Simulation summary

When KAlSe₂ in I4/mcm (under biaxial strain of +1.2% in the (001) plane) is calculated with HSE06 hybrid DFT, the V/N is 27.1 Å^3/atom.
When Pb₄CdS₄Te in I4/m (+0.5% strain applied along the [100] axis) is calculated with HSE06 hybrid DFT, the V/N is 27.2 Å^3/atom.
We ran r2SCAN+D3(BJ) on WSSe in P-6m2 (P-6m2 configuration, 0% heteroatomic pairs) and found that its V/N is 19.2 Å^3/atom.
We ran r2SCAN meta-GGA on BaSr4Ca4 in I4/mmm and found that its V/N is 51.4 Å^3/atom.
We ran GGA-PBEsol on Fe₅Si in P-62m (under biaxial strain of +0.5% in the (0001) plane) and found that its V/N is 10.3 Å^3/atom.
When BaCaPBr in R-3m is calculated with LAK, the V/N is 34.6 Å^3/atom.
When Zr₂CuAsP in P3m1 (at a pressure of 10 GPa) is calculated with PET-OMAD-S (machine-learned potential), the V/N is 15.7 Å^3/atom.
When Hf₃CN₂ in C2/m is calculated with PET-OMat-S (machine-learned potential), the V/N is 12.0 Å^3/atom.
When TaMnNi5Rh in Pmmm (+0.8% uniaxial strain along [010]) is calculated with GGA-PBEsol, the V/N is 11.9 Å^3/atom.
We ran r2SCAN meta-GGA on ordered Ba₀.₅Sr₀.₅Se₀.₇₅Te₀.₂₅ in Pmmm (under biaxial strain of +2% in the (001) plane) and found that its V/N is 36.8 Å^3/atom.
When Co2Pt2NiAl in C2/m (+3% uniaxial strain along [001]) is calculated with PET-OMat-S (machine-learned potential), the V/N is 13.1 Å^3/atom.
We ran r2SCAN meta-GGA on Cr2FeN in P63/mmc and found that its V/N is 9.5 Å^3/atom.
We ran MACE-MPA-0 (machine-learned potential) on Ca₂PtO₄ in Cmmm (at a pressure of 3 GPa) and found that its V/N is 14.2 Å^3/atom.
We ran LAK on RaCaScNbO₆ in F-43m and found that its V/N is 14.1 Å^3/atom.
We ran GGA-PBEsol on TiIrCuIn in F-43m (under biaxial strain of +0.8% in the (111) plane) and found that its V/N is 15.4 Å^3/atom.
We ran SevenNet-l3i5 (machine-learned potential) on CrIn₁₂ in Im-3 (remark: not the ground state) and found that its V/N is 25.5 Å^3/atom.
When C28H14I2N4 in P-1 is calculated with r2SCAN+D3(BJ), the V/N is 11.1 Å^3/atom.
We ran OFR2 on Zn4Te3S in Amm2 and found that its V/N is 26.7 Å^3/atom.
We ran GGA-PBEsol on Co₃GeSi in Cmcm (under biaxial strain of -0.8% in the (001) plane) and found that its V/N is 11.6 Å^3/atom.
When CsTl2NbSe4 in I-42m is calculated with GGA-PBEsol, the V/N is 32.5 Å^3/atom.
When TiIr in P4/mmm (+1.6% strain applied along the [110] axis) is calculated with DFT-LDA, the V/N is 14.4 Å^3/atom. In the lab, unstrained TiIr (P4/mmm) shows a volume of 14.74 Å³/atom (diffraction).
When NaSrHgBi in F-43m (under biaxial strain of -3% in the (001) plane) is calculated with GGA-PBEsol, the V/N is 28.4 Å^3/atom.
We ran r2SCAN meta-GGA on ordered Sn₀.₅Si₀.₅O₂ in P312 (under biaxial strain of +3% in the (0001) plane) and found that its V/N is 20.3 Å^3/atom.
When MoAs₂ in Cmc2₁ (at a pressure of 3 GPa) is calculated with PET-OMat-S (machine-learned potential), the V/N is 16.9 Å^3/atom. In the lab, MoAs2 (C2) at ambient pressure shows a volume of 16.77 Å³/atom (diffraction).